Calculated properties

At the PBE level, GaIn3N4 in P63mc shows a volume of 14.8 Å³ per atom.
According to WC, ZrGeO4 in P-4m2 (remark: doubtful) has a hole mass (harmonic mean over directions) of 1.533 m_e.
At the revTPSS level, tetragonal PbTiO3 in P4mm (+0.5% biaxial strain in the (001) plane) (remark: doubtful: the result may have an error that comes from the set-up or the analysis) shows a mean electron effective mass of 0.78 electron masses.
At the LAK level, Cd4Si3GeN8 in P1 shows a mean electron effective mass of 0.29 electron masses.
According to PET-OMAD-S (machine-learned potential), AlGaSb2 in P3m1 has an elastic constant C44 of 22.57 GPa.
At the MACE-MPA-0 (machine-learned potential) level, Ga2In3N4As in Imm2 (remark: without LO-TO splitting) shows a highest zone-center phonon frequency of 556 cm⁻¹.
According to LDA, Fe2As in P4/nmm has a net magnetic moment of 1.01 μB per atom.
At the PBEsol level, Co2CuO4 in R3m (+2% [0001] uniaxial strain) shows a mean transverse strain of -0.671 %.
At the SevenNet-0 (machine-learned potential) level, MoTiCN in Cm shows a volume of 10.9 Å³ per atom.
According to PBE, a two-dimensional (2D) nanosheet of Re3Se5S has a mean distance to the nearest neighbour of 2.478 Å, a height between the outermost atoms of 3.637 Å, a lattice constant a of 5.708 Å and a mean distance from the Re site to its 6 nearest neighbours of 2.534 Å.
According to HSEsol, Cd4KP3 in R-3m (+3% biaxial strain parallel to (0001), zero out-of-plane strain) has a calculated smallest direct gap of 0.252 eV.
According to PBEsol, Ruddlesden-Popper Sr2SnO4 in I4/mmm has a formation energy of -2.45 eV per atom.
At the r2SCAN level, MnPtO3 in R3c (remark: doubtful: it includes the strain energy of another functional's geometry) shows a formation energy of -1.15 eV per atom.
At the PBE level, VMn3O8 in Pmmm (+1.5% biaxial strain in the (010) plane) (remark: doubtful) shows a density of states within about 0.4 eV of the Fermi level of 0.251 states/eV per atom, a spin polarisation near the Fermi level of 35.36 %, a largest spin moment on one atom of 2.470 μB, an energy relative to the unstrained cell of 6.692 meV/atom and a mean in-plane stress, positive in tension of 7.332 GPa.
At the PBEsol+D3(BJ) level, Sn2S3Se in P3m1 shows a volume of 21.8 Å³ per atom.
According to PBE, AlSc2N3 in P-3m1 has a mean electron effective mass of 0.30 electron masses.
According to r2SCAN, AlHfN in Pmn21 has a density of states at the Fermi level of 0.279 states/eV per atom.
According to SevenNet-0 (machine-learned potential), Ge3Si5 in Amm2 (-1% biaxial strain parallel to (100)) has a lowest optical phonon at the zone centre (negative if imaginary) of 95.32 cm⁻¹.
At the PBE level, α-FeSO4 in Cmcm (-1.2% [100] uniaxial strain) shows a lattice constant a of 5.246 Å, a lattice constant b of 8.153 Å, a lattice constant c of 6.786 Å, a density of 3.476 g/cm³, a mean distance to the nearest neighbour of 1.582 Å and a shortest distance from O to its first shell of neighbours of 1.482 Å. As measured, unstrained FeSO4 (α, CrVO4 type, Cmcm) has a density of 3.65 g/cm³ (powder, X-ray density).
According to r2SCAN+D3(BJ), Mo2SSe3 in Pmn21 (-2.4% biaxial strain in the (001) plane) has a volume of 19.1 Å³ per atom.
At the r2SCAN+rVV10 level, Pb2SSe in R-3m (lattice fixed to that of Sn2SSe) shows a calculated band gap of 0.25 eV. Experimentally, unstrained PbS0.5Se0.5 (alloy, Fm-3m) has a band gap of 0.33 eV (300 K).
According to rev-vdW-DF2, WO2Br2 in Pmma (+0.5% [100] uniaxial strain) (remark: doubtful) has a mean electron effective mass of 0.37 electron masses.
According to rigid-ion Morse (force field), MgGeO3 in R32 (remark: without LO-TO splitting) has a highest zone-center phonon frequency of 847 cm⁻¹. Experimentally, MgGeO3 (R-3) has a highest zone-centre phonon of 719 cm⁻¹ (powder, 293 K, Raman spectroscopy).
According to LDA, rhombohedral NbKO3 has a volume of 12.4 Å³ per atom. As measured, NbKO3 (P4mm) has a volume of 12.98 Å³/atom (diffraction).
According to PET-OMAD-S+D3(BJ) (machine-learned potential), Ga3InSe2S2 in P3m1 has a formation energy of -0.57 eV per atom.
According to r2SCAN, TaNb3O8 in Cmmm (remark: doubtful: this method may have relaxed the cell to another structure than the given one) has a formation energy of -2.78 eV per atom.
According to r2SCAN+D3(BJ), AuCsF2 in R-3m (lattice fixed to that of CsAgF2) (remark: doubtful) has a hole mass (harmonic mean over directions) of 2.692 m_e.
At the MACE-MPA-0 (machine-learned potential) level, GaPO4 in I-4 shows a volume of 16.0 Å³ per atom. Experimentally, GaPO4 (P3121) has a volume of 12.60 Å³/atom (173 K, diffraction).
At the Stillinger-Weber (force field) level, Hg6STe5 in P-4m2 shows a bulk modulus of 46 GPa.
According to RPBE, NaCuHg in P-6m2 (remark: doubtful: it relaxed to a cell whose proportions differ from the given one's by over 8%) has an elastic constant C13 of 31.73 GPa, an elastic constant C33 of 28.37 GPa, an elastic constant C44 of 16.99 GPa, a Poisson's ratio (Hill average) of 0.306, a longitudinal speed of sound in a polycrystal of 2.826 km/s and a transverse speed of sound in a polycrystal of 1.493 km/s.
According to rev-vdW-DF2, α-PtO2 in P-3m1 has a volume of 11.7 Å³ per atom.
At the r2SCAN level, LaH2F in P6/mmm (-3% [11-20] uniaxial strain) shows a static dielectric constant of 13.6.